First-principles data

When tetragonal F₂O₅Sr₃V₂ (I4/mmm, no. 139) is calculated with r2SCAN, the calculated gap between filled and empty bands at the mesh's k-points, which can be wider than the band gap (0 if under 0.1 eV) is 0.00 eV.

We ran PBEsol on orthorhombic C₃N₄Nb₅V₂ (Imm2, no. 44) (ε_biax = +2.4% in the (001) plane) and found that its lattice constant a is 3.144 Å, its lattice constant b is 4.431 Å, its lattice constant c is 21.07 Å, its density is 7.448 g/cm³, its mean distance to the nearest neighbour is 2.145 Å and its shortest distance from C to its first shell of neighbours is 2.134 Å.

When monoclinic Al₃InN₈Sc₄ (C2/m, no. 12) (+0.5% uniaxial strain parallel to [100]) is calculated with PET-OMat-S (machine-learned potential), the volume is 10.6 Å³/atom.

In experiments on Ga0.5Al1.5O3 (alloy, R-3c), the band gap is 7.88 eV (film, XPS energy-loss onset). When rhombohedral ordered Ga₀.₅Al₁.₅O₃ (R-3, no. 148) is calculated with r2SCAN, the calculated smallest direct gap is 5.807 eV.